Simulation summary

| Compound | Space group | System | Functional | Remark | Calculated band-gap energy [eV] | lab value |
|---|---|---|---|---|---|---|
| hexagonal Li8GeO6 | #185 | ε_[1-100] = +0.5%, uniaxial | HSE06@PBE | - | 5.40 | - |
| tetragonal KMgP | #129 | - | r²SCAN | - | 2.31 | - |
| monoclinic BeGa2O4 | #11 | +1.2% equibiaxial strain in (001) | HSE06@PBE | - | 4.29 | - |
| cubic BaSrTi2O6 | #225 | - | GLLB-SC | - | 3.80 | BaSrTi2O6 (alloy, Pm-3m): band gap 3.46 eV (film, optical absorption edge) |
| hexagonal GaN | - | - | GW (G₀W₀@LDA) | - | 2.93 | band gap 3.4 eV (hexagonal) |
| orthorhombic Sc7BN8 | #65 | - | PBE | - | 0.00 | - |
| low quartz (SiO2) | - | - | GW (G₀W₀@PBE) | - | 8.70 | optical gap 9.65 eV (low-loss EELS onset) |
| cubic TiSiO4 | #216 | under 6 GPa pressure | LDA | - | 4.32 | - |
| hexagonal CuIn2GeO6 | #187 | - | AM05 | - | 0.00 | - |
| monoclinic Cs2BiPO4 | #5 | - | HSE06 | - | 2.88 | - |
| triclinic SrFe2P4O14 | #2 | +3% equibiaxial strain in (001) | vdW-DF-cx | not the ground state | 0.59 | - |
| GaAlPAs | P3m1 | -0.5% biaxial strain in the (0001) plane | HSE06@PBE | - | 1.81 | - |
| RhZr | Pm-3m | on the lattice of CuZr | PBEsol | - | 0.00 | unstrained RhZr (phase not stated): band gap 0 eV (a metal, no gap) |
| trigonal Al5GaN6 | #157 | ε_[0001] = -4.5%, uniaxial | LDA | - | 3.68 | - |
| Ga2B2N3As | Pmm2 | at 4 GPa | LDA | - | 0.84 | - |
| tetragonal Ti2Ru4IrAl3 | #99 | -0.8% equibiaxial strain in (001) | RPBE | - | 0.00 | - |
| monoclinic Mg2CdHgTe4 | #8 | +0.75% equibiaxial strain in (001) | PBEsol | - | 0.91 | - |
| HfPbO4 | P-4m2 | - | GW (G₀W₀@PBE) | - | 0.60 | - |
| orthorhombic W2Mo | #69 | ε_[010] = +1.5%, uniaxial | PBEsol | - | 0.00 | - |
| zinc-blende GaAs | #216 | - | GW (G₀W₀@PBE) | - | 0.57 | band gap 1.42 eV (300 K) |
| trigonal Ga2AlN3 | #156 | +1.5% equibiaxial strain in (0001) | HSE06@PBE | - | 3.33 | Ga2AlN3 (alloy, P63mc): band gap 4.09 eV (film, photoluminescence peak) |
| tetragonal Fe2SSe | #129 | (001)-plane biaxial strain: +3%, cell clamped out of plane | PW91 | doubtful | 0.00 | - |
| LiBiI4 | Imma | +0.5% biaxial strain in the (001) plane | r²SCAN | - | 2.00 | - |
| trigonal Hf3V2S2Se8 | #156 | +2.4% strain along the [1-100] axis, no transverse cell relaxation | PBE+D3(BJ) | - | 0.00 | - |
| tetragonal CdSnO2 | #107 | cell parameters taken from MgSnO2 | LAK | - | 1.31 | - |
| tetragonal Na2MnGeS4 | #121 | -1.2% equibiaxial strain in (110) | PBEsol | - | 1.23 | - |
| tetragonal CsKMgSe2 | #115 | under 3 GPa pressure | GW (G₀W₀@PBE) | - | 3.07 | - |
| Sc3SbTe6 | R3m | - | rev-vdW-DF2 | doubtful: the gap is so narrow that the bands may be crossed or inverted | 0.04 | - |
| Ga2AsSb | P3m1 | - | HSE06+D3(BJ) | - | 0.00 | GaAs0.5Sb0.5 (alloy, F-43m): band gap 0.81 eV |
| SnGe | F-43m | at 4.5 GPa | LDA | - | 0.00 | - |
| RbAuSe | Cmcm | +3% biaxial strain in the (001) plane | LDA | - | 1.53 | - |
| trigonal Cu2InAlO4 | #164 | ε_[1-100] = +3.6%, uniaxial | HSE03 | - | 1.69 | - |